At the GGA-PBEsol level, tetragonal AlGa2N3 (I-4m2) (under 7.5 GPa) shows a volume of 10.7 Å³ per atom.
According to GGA-PBEsol, tetragonal Al5TiRh4 (P4/mmm) has a volume of 13.7 Å³ per atom.
According to MACE-MPA-0+D3(BJ) (machine-learned potential), triclinic Zr2SnSe3S3 (P1) has a volume of 24.0 Å³ per atom.
At the rev-vdW-DF2 level, triclinic HgAsAlSeTe3 (P1) shows a volume of 31.9 Å³ per atom.
According to AM05, NbMoCu (P4/nmm) has a volume of 14.8 Å³ per atom.
At the GFN1-xTB (tight binding) level, 3R-tungsten disulfide (remark: doubtful: it relaxed to a cell whose proportions differ from the given one's by over 8%) shows a volume of 16.9 Å³ per atom. In the lab, it shows a volume of 17.74 Å³/atom (diffraction).
According to GGA-PBEsol, orthorhombic CoNb4 (Fmmm) has a volume of 16.0 Å³ per atom.
According to GGA-PBEsol, rhombohedral Hg3Cd5Se4Te4 (R3m) has a volume of 31.3 Å³ per atom.
According to GGA-PBEsol, rhombohedral ZnCdMg2O4 (R-3m) has a volume of 10.3 Å³ per atom.
According to PET-OMat-S (machine-learned potential), tetragonal Rh4TiMg3 (P4/mmm) has a volume of 15.0 Å³ per atom.
At the GGA-PBEsol level, L-Mg2NF (biaxially strained by -1% in the (110) plane) shows a volume of 10.8 Å³ per atom. In the lab, unstrained Mg2NF (I41/amd) shows a volume of 11.00 Å³/atom (diffraction).
At the r²SCAN level, tetragonal SnCaP2 (I-42d) shows a volume of 26.9 Å³ per atom.
According to GGA-PBEsol, CaIrO3-type magnesium metagermanate (under uniaxial strain of +2.25% in the [010] direction) has a volume of 9.3 Å³ per atom. As measured, unstrained MgGeO3 (C2/c) has a volume of 10.88 Å³/atom (293 K, diffraction).
According to PET-OMAD-S (machine-learned potential), Cd2ZnS2Se (Imm2) has a volume of 23.8 Å³ per atom.
At the r²SCAN+rVV10 level, Hf3S2Se2Te2 (P3m1) shows a volume of 26.0 Å³ per atom.
According to GGA-PBEsol, tetragonal GaZn2PN4 (I-4) (biaxially strained by +3% in the (001) plane) has a volume of 10.8 Å³ per atom.